Experimentally, unstrained SnO2 (P42/mnm) has a volume of 11.91 Å³/atom (diffraction). Within PBEsol, alpha-PbO2-type SnO₂ (Pbcn) (+1% (010) biaxial strain) is found to have a volume of 12 Å³ per atom.

Experiment gives ZnS (sphalerite, F-43m) a band gap of 3.8 eV (p-type). zinc-blende ZnS (F-43m) (-1.5% biaxial strain in the (001) plane) was studied in HSE06@PBE, where its theoretical band gap equals 3.2 eV.

Within LDA, Cd₂SeTe (P3m1) (-1% (112̄0) biaxial strain) is found to have a lowest optical phonon at the zone centre (negative if imaginary) of 26.70 cm⁻¹.

SiC (Amm2) (+1% biaxial strain in the (001) plane) was studied in Tersoff (force field), where its lowest optical phonon at the zone centre (negative if imaginary) equals 276.1 cm⁻¹.

Experiment gives OsP2 (Pnnm) a = 5.101, b = 5.902, c = 2.918 Å (diffraction, on the paper's own axes) and a density of 9.47 g/cm³ (orthorhombic). Within PBE, marcasite-type OsP₂ (Pnnm) is found to have a lattice constant a of 5.129 Å, a lattice constant b of 5.937 Å, a lattice constant c of 2.948 Å, a density of 9.330 g/cm³, a mean distance to the nearest neighbour of 2.289 Å and a shortest distance from Os to its first shell of neighbours of 2.361 Å.

Sn₆Ge₅Si (Cm) was studied in PET-OMat-S (machine-learned potential), where its elastic Debye temperature equals 247.6 K.

In experiments on KTa0.5Nb0.5O3 (alloy), the band gap is 3.6 eV. K₂TaNbO₆ (P4/mmm) was studied in HSE06@PBE, where its theoretical band gap equals 3.7 eV.

Within PBEsol, IrAgGa₆ (P6̄m2) is found to have a lattice constant a of 4.422 Å, a lattice constant c of 8.121 Å, a density of 8.674 g/cm³, a mean distance to the nearest neighbour of 2.592 Å, a shortest distance from Ir to its first shell of neighbours of 2.553 Å and a longest distance from Ir to its first shell of neighbours of 2.884 Å.